First-principles data

| Crystal | Space group | Case | lab value | Functional | Remark | Result |
|---|---|---|---|---|---|---|
| MoSi2-type Zr2Pd | I4/mmm, No. 139 | - | volume 19.87 Å³/atom (diffraction) | PET-MAD-S 1.6 (machine-learned potential) | - | volume per atom 20 Å³ per atom |
| Ag2HfSe3 | Imm2, No. 44 | - | - | MACE-MPA-0 (machine-learned potential) | - | lowest Γ-point phonon frequency excluding acoustic modes (imaginary reported as negative) 27.63 1/cm |
| YRu2P2 | Fmmm | - | - | HSE06 | - | density of states N(E) averaged over approximately EF ± 0.4 eV 0.263 states/eV per atom |
| AlPS4 | I-4 | - | - | PBEsol+D3 | - | harmonic mean of the directional hole effective masses 0.892 m0 |
| CuNiGe3O8 | Cm, No. 8 | - | - | SOGGA | doubtful: the gap is so narrow that the bands may be inverted | harmonic mean of the directional hole effective masses 3.761 m0 |
| MgZn3Se2Te2 | P3m1, No. 156 | - | - | r²SCAN | - | electron effective mass m* 0.14 m0 |
| KRbAl2S4 | Pm, No. 6 | - | - | PBEsol | - | lowest Γ-point phonon frequency excluding acoustic modes (imaginary reported as negative) 28.73 1/cm; ⟨ε∞⟩ 3.259; mean long-wavelength refractive index 1.805 |
| Ag2ScPd2 | C2/m, No. 12 | - | - | PBEsol | - | calculated density 9.666 g/cm3; mean NN distance 2.761 Å; a-axis lattice constant 8.747 Å; b-axis lattice constant 4.010 Å; c-axis length 6.212 Å; ∠(a, c) of the conventional cell 131.7 ° |
| Li3BN2 | P42/mnm | at 10 GPa | Li3BN2 (P42/mnm) at ambient pressure: volume 9.45 Å³/atom (diffraction) | SOGGA | - | volume per atom 8 Å³ per atom |
| ScAlN2 | P3m1, No. 156 | under biaxial strain of +2% in the (11-20) plane | - | r²SCAN | - | strain perpendicular to the (11-20) plane -1.610 % |
| HfBr4 | P2/c | - | HfBr4 (Pa-3): formation enthalpy -767.3 kJ/mol (298.15 K) | LDA | doubtful: it includes the strain energy of another functional's geometry | E_f -1.7 eV/atom |
| PtSeTe | C2/m, No. 12 | - | - | vdW-DF3-opt1 | - | density of states N(E) averaged over approximately EF ± 0.2 eV 0.382 states/eV per atom |
| GdCuO2 | P63/mmc, No. 194 | - | - | LDA+U | - | maximum atom-resolved spin moment 6.853 Bohr magnetons |
| HfZr3Zn4 | Im-3m, No. 229 | - | - | MACE-MPA-0 (machine-learned potential) | - | lowest Γ-point phonon frequency excluding acoustic modes (imaginary reported as negative) 41.99 1/cm |
| CdMgO2 | P4/mmm, No. 123 | - | - | HSE06 | - | volume per atom 12 Å³ per atom |
| IrCuAl4 | R-3m | - | - | r²SCAN | - | E_f -0.5 eV/atom |